Calculated properties

compound, system, functional, lattice constant a [Å], density [g/cm³], mean distance to the nearest neighbour [Å], shortest distance from Al to its first shell of neighbours [Å], longest distance from Al to its first shell of neighbours [Å], change in volume [%], experimental value
B2 IrAl, 4 GPa, GGA-PBEsol, 2.974, 13.84, 2.575, 2.575, 2.575, -1.554, IrAl (Pm-3m) at ambient pressure: a = 2.987 Å; IrAl (Pm-3m) at ambient pressure: density = 13.709 g/cm³ (X-ray)